First-principles data

With GGA-PBEsol, we obtain for AgZnIn2 (R-3m) (+2.4% biaxial strain in the (0001) plane, other dimensions held) an average DOS within approximately ±0.2 eV of the Fermi level of 0.338 states/eV per atom, a strain energy Es of 8.808 meV atom⁻¹ and a ⟨σ∥⟩ (tension positive) of 2.654 GPa.

With r2SCAN+SOC, we obtain for Ga3La (I4/mmm) a theoretical electronic band gap of 0.00 eV.

Calculations on NaRuBi2O6 (R3) with TASK yield an average DOS within approximately ±0.2 eV of the Fermi level of 0.531 states/eV per atom.

Calculations on Pb2AlLiO6 (R3) with r²SCAN (remark: doubtful) yield a hole effective mass mh* harmonically averaged over directions of 3.032 m_e.

With PET-OMAD-S (machine-learned potential), we obtain for GaCd2LiTe4 (I-42m) a shear modulus (VRH average) of 13.03 GPa, a Young's modulus E in the Hill approximation of 34.65 GPa, a C11 of 45.34 GPa, a C12 of 27.27 GPa, a C13 of 28.80 GPa and a C33 of 44.08 GPa.

With vdW-DF-cx, we obtain for Ti3ZrSe12 (Cm) (under uniaxial strain of +0.5% in the [100] direction) (remark: doubtful: the gap is so narrow that the bands may be crossed or inverted) a theoretical direct band gap of 0.171 eV.

With TM, we obtain for Ga12Zr (Fm-3m) an average DOS within approximately ±0.4 eV of the Fermi level of 0.410 states/eV per atom.

Calculations on C5H8Cl8Ta2O5 (P2_1/c) with r2SCAN+D3(BJ) (remark: doubtful) yield a hole effective mass mh* harmonically averaged over directions of 8.463 m_e.

Calculations on CoRu3NbTa3 (Amm2) with GGA-PBEsol yield an atomic volume of 15.1 A^3/atom.

With MACE-MPA-0 (machine-learned potential), we obtain for AlCr2Zr2C3 (P6_3/mmc) an atomic volume of 12.2 A^3/atom.

With GGA-PBEsol, we obtain for Ni4ZrHf (P-3m1) a ΔHf of -0.46 eV atom⁻¹.

Calculations on Pd3Cr (I4/mmm) (external pressure of 7.5 GPa) with LAK yield an average DOS within approximately ±0.2 eV of the Fermi level of 1.125 states/eV per atom, a spin polarization around the Fermi energy of 65.25 % and a largest single-site spin moment (m_max) of 3.445 Bohr magnetons.

With r²SCAN, we obtain for Al4FeTi3 (P4/mmm) (at the lattice parameters of Mn3FeAl4) an average DOS within approximately ±0.2 eV of the Fermi level of 0.718 states/eV per atom.

Calculations on Zn6MgS7 (R3m) with GGA-PBEsol yield a ΔHf of -0.89 eV atom⁻¹.

Calculations on ZrCd6O8 (Fm-3m) (external pressure of 2 GPa) with HSE12s yield a theoretical electronic band gap of 1.90 eV.

Calculations on CuF2 (Pa-3) with r²SCAN yield an average DOS within approximately ±0.4 eV of the Fermi level of 0.487 states/eV per atom, a spin polarization around the Fermi energy of -100 % and a largest single-site spin moment (m_max) of 0.755 Bohr magnetons. Measurements on CuF2 (P21/c) find an ordered moment of 0.75 μB (for Cu, at 1.9 K, by neutron diffraction, on a powder).